First-principles data

At the DFT (LDA) level, Ni2Ag3Cu11 (P3m1, no. 156) shows a volume of 12 Å3/atom.
At the r²SCAN+rVV10 level, MoSeO6 (Pmn2_1, no. 31) (remark: doubtful) shows a density of states N(E) averaged over approximately EF ± 0.4 eV of 0.157 states/eV per atom.
At the DFT-PBE level, Cr3Mn3Zn2C2 (P4mm, no. 99) shows a magnetic moment per atom of 1.1 μ_B/atom.
According to PBE0@PBE, MgCdZn2S4 (P3m1, no. 156) (-3% uniaxial strain along [0001]) has a calculated VBM–CBM gap of 3.4 eV.
At the DFT-PBEsol level, MgZnGe2O6 (R3, no. 146) shows a calculated VBM–CBM gap of 3.0 eV.
At the DFT-PBE level, SnTaMoSe6 (P3m1, no. 156) shows a density of states N(E) averaged over approximately EF ± 0.2 eV of 0.385 states/eV per atom.
At the DFT-r2SCAN level, K2SbNbO6 (Pm, no. 6) (+1.5% shear strain between [100] and [010]) shows a me* of 0.27 mₑ.
According to DFT (LDA), ScBAs2 (Cm, no. 8) (remark: doubtful: it includes the strain energy of another functional's geometry) has an E_form of -0.4 eV/atom.
According to PET-OMat-S (machine-learned potential), MnFeGe2 (P6/mmm) has a volume of 15 Å3/atom.
At the DFT-PBE level, Pb2SSe (P3m1, no. 156) shows an E_form of -0.5 eV/atom.
According to DFT-r2SCAN, D019 Ti3Ga (P63/mmc) (+0.75% uniaxial strain along [11-20]) has a calculated VBM–CBM gap of 0.0 eV.
According to DFT-r2SCAN, Hf3ZrO8 (P-42m, no. 111) (-3% uniaxial strain along [001], other dimensions held) (remark: doubtful: two programs disagree under PBEsol) has a mean nearest-neighbour distance of 2.067 Å, a smallest first-neighbour distance of zirconium of 2.089 Å and a longest Zr–neighbour distance in the first coordination sphere of 2.089 Å.
At the DFT-PBE level, HfTiN2 (P4/nmm, no. 129) shows a volume of 11 Å3/atom.
At the WC level, RbKCa2F6 (Fm-3m) (+3% uniaxial strain along [001]) (remark: doubtful) shows a harmonic mean of the directional hole effective masses of 3.663 mₑ.
At the DFT-r2SCAN level, AuCu5Sn6 (P-3m1, no. 164) (at 2 GPa) shows a cell parameter a of 4.149 Å, a cell parameter along the c axis of 15.23 Å, a crystal density of 8.973 g/cm^3, a mean nearest-neighbour distance of 2.598 Å, a smallest first-neighbour distance of tin of 2.681 Å and a longest Sn–neighbour distance in the first coordination sphere of 2.808 Å.
According to DFT-PBEsol, alpha-Sn (Fd-3m) has a Vickers hardness (empirical model) of 3.175 GPa, a longitudinal sound velocity vl (polycrystalline) of 3.482 km s⁻¹, a polycrystalline shear wave velocity of 1.927 km s⁻¹ and a θD from elastic constants of 195.7 K. In the lab, it shows a Debye temperature of 210 K (gray, calorimetric, low-temperature limit). In the lab, Sn (I41/amd) shows a longitudinal speed of sound of 3.32 km/s (293 K, isotropic solid) and a transverse speed of sound of 1.67 km/s (293 K, isotropic solid). In the lab, Sn (bct, I41/amd) shows a Vickers hardness of 5 kgf/mm² (annealed).
At the DFT-PBE level, Bi2O2S (I4/mmm) shows a crystal density of 8.768 g/cm^3, a mean nearest-neighbour distance of 2.514 Å, a cell parameter a of 3.876 Å, a cell parameter along the c axis of 12.15 Å and a mean distance between the sulfur site and the 20 closest atoms of 3.516 Å.
At the DFT-PBE level, yttrium tantalate (YTaO4) (I-4m2, no. 119) shows a harmonic mean of the directional hole effective masses of 2.916 mₑ.
At the SevenNet-l3i5 (machine-learned potential) level, Na2ZnTe2 (P2_1/c, no. 14) shows a lowest zone-center optical phonon frequency (negative if imaginary) of 28.07 cm⁻¹.
At the DFT-PBE level, Lu2CoGa3 (P6_3/mmc, no. 194) shows a cell parameter a of 8.651 Å and a cell parameter along the c axis of 6.827 Å. In experiments on it, a = 8.659, c = 6.823 Å (diffraction).
At the DFT-PBE level, LiCaSb (P4/nmm, no. 129) shows a harmonic mean of the directional hole effective masses of 0.274 mₑ.
According to DFT-r2SCAN, TaSiGe2 (P-4m2, no. 115) (remark: without LO-TO splitting) has a highest-frequency Γ mode without LO–TO splitting of 327 cm⁻¹.
According to GFN1-xTB (tight binding), nickel disilicide (NiSi2) (Fm-3m, no. 225) (remark: without LO-TO splitting) has a highest-frequency Γ mode without LO–TO splitting of 188 cm⁻¹.
At the PBE+D3(BJ) level, rhombohedral molybdenum disulfide (at 2 GPa) shows a cell parameter a of 3.136 Å, a cell parameter along the c axis of 17.52 Å, a crystal density of 5.344 g/cm^3, a mean nearest-neighbour distance of 2.392 Å, a smallest first-neighbour distance of molybdenum of 2.391 Å and a longest Mo–neighbour distance in the first coordination sphere of 2.393 Å. When MoS2 (3R, R3m) at ambient pressure is measured, the density is 5.0098 g/cm³ (single crystal). When MoS2 (rhombohedral, R3m) at ambient pressure is measured, a = 3.16, c = 18.45 Å.
At the DFT-PBEsol level, Pb2TiNbO6 (Pmm2, no. 25) shows a volume of 13 Å3/atom.
According to PET-OMat-S (machine-learned potential), niobium arsenide (NbAs) (I4_1md, no. 109) has a stiffness matrix element C44 of 92.95 GPa, a VRH Poisson's ratio of 0.272, a longitudinal sound velocity vl (polycrystalline) of 5.950 km s⁻¹, a polycrystalline shear wave velocity of 3.329 km s⁻¹ and a θD from elastic constants of 421.9 K. As measured, it has a Debye temperature of 450 K (Weyl semimetal phase, single crystal, calorimetric, thermal relaxation calorimetry).
At the DFT-PBE level, Ag2Mg2CS (P4mm, no. 99) shows a calculated minimum direct energy gap of 0.430 eV.
According to vdW-DF2, Hf3GeO8 (C2/m, no. 12) has an E_form of -3.2 eV/atom.
At the PET-OMat-S (machine-learned potential) level, Fe5ZnO8 (F-43m, no. 216) (-2.4% uniaxial strain along [110]) shows a volume of 11 Å3/atom.
According to DFT-HSE06, YAl2BN4 (Pm) has a calculated VBM–CBM gap of 3.1 eV.
At the MEAM (force field) level, L10 FePt (P4/mmm) (-0.8% biaxial strain in the (001) plane) (remark: without LO-TO splitting) shows a highest-frequency Γ mode without LO–TO splitting of 224 cm⁻¹.
At the PBE+U level, Rb2Cu3VF10 (C2/m) shows an E_form of -2.5 eV/atom.